DFT results

formula; symmetry; case; method; remark; result; measured
Hf(CN2)2; Pn-3m; -; GGA-PBE; -; magnetic moment 0.00 μB/atom; -
LiCrS2; P63mc; -; GGA-PBE; -; magnetic moment 0.00 μB/atom; -
NaTlCl2; Fd-3m; -; r2SCAN+rVV10; -; magnetic moment 0.00 μB/atom; -
NaAg2MoF6; Fm-3m; -; r2SCAN+U; -; formation energy -2.12 eV/atom; -
LuWO4; P-1; -; r²SCAN; -; "density 9.48 g/cm³; energy above competing phases 92 meV/atom; cohesive energy 6.84 eV/atom"; -
La2Hg3Zn; P6/mmm; -; r²SCAN; -; "largest atomic moment 0.07 μB; magnetisation 0.02 T; size of the spin polarisation at Fermi level 17 %; lead of parallel spins over the best other order 0.0 meV per magnetic atom"; -
kesterite Cu2ZnSiSe4; -; -; r2SCAN+rVV10; -; "shear modulus 32 GPa; Young's modulus 83 GPa"; -
Ta2Nb2SiTe4; C2/m; no spin; r2SCAN+rVV10; -; volume 26.4 Å³/atom; -
NaMnFeO4; P-1; -; r2SCAN+U; the magnetic order is undecided; magnetic moment 0.29 μB/atom; -
K3SbO3; R3m; -; r2SCAN+rVV10; -; volume 20.1 Å³/atom; K3SbO3 (P213): volume 20.81 Å³/atom (293 K, diffraction)
antifluorite Rb2O; -; -; r2SCAN+U+rVV10; -; volume 25.0 Å³/atom; volume 25.52 Å³/atom (diffraction)
Mn(OH)3; P1; -; r2SCAN+rVV10; -; volume 7.4 Å³/atom; -